DFT results

Task: estimate the SevenNet-l3i5 (machine-learned potential) result for BaZn2Si2 (I4/mmm).
Answer: atomic volume 21.0 Å^3/atom

Q: What does PET-OMAD-S+D3(BJ) (machine-learned potential) give for AlGaN2 (R3m)?
A: The atomic volume is 10.7 Å^3/atom.

Q: What does optB88-vdW give for Nb3B4 (Immm, #71)?
A: The atomic volume is 10.5 Å^3/atom.
In the lab, it shows a volume of 10.97 Å³/atom (diffraction).

Q: What does r2SCAN give for CuAlCl4 (I-4, #82)?
A: The atomic volume is 24.9 Å^3/atom.
In experiments on CuAlCl4 (Pna21), the volume is 25.06 Å³/atom (293 K, diffraction).

Q: What does SCAN+rVV10 give for CdPbS2 (P4/mmm)?
A: The atomic volume is 23.1 Å^3/atom.

Task: estimate the r2SCAN result for RbNaPdC2 (P3m1).
Answer: atomic volume 23.2 Å^3/atom

Task: estimate the HSE06 result for In3Al2As5 (R3m) (at 1 GPa).
Answer: atomic volume 25.8 Å^3/atom

Task: estimate the r2SCAN result for corundum-type In2O3 (R-3c) (+1.5% biaxial strain in the (11-20) plane).
Answer: atomic volume 13.0 Å^3/atom
In the lab, unstrained In2O3 (R-3c) shows a volume of 12.61 Å³/atom (diffraction).